How well do first-principles methods describe LiFeP (P4/nmm)?

Lattice constant a: measured: 3.692 Å (anti-PbFCl structure); 3.694 Å (tetragonal Cu2Sb type, powder X-ray diffraction) | calculated: GGA-PBEsol 3.66 Å; GGA-PBE 3.691 Å; r²SCAN 3.672 Å
Lattice constant c: measured: 6.041 Å (single crystal); 6.031 Å (powder X-ray diffraction); 6.045 Å (tetragonal Cu2Sb type, powder X-ray diffraction) | calculated: GGA-PBE 5.862 Å; GGA-PBEsol 5.864 Å; r²SCAN 5.837 Å
Superconducting temperature: measured: 6 K (111 type, approximate) | calculated: anisotropic Eliashberg theory in PBEsol 0 K; isotropic Eliashberg theory in PBEsol 0 K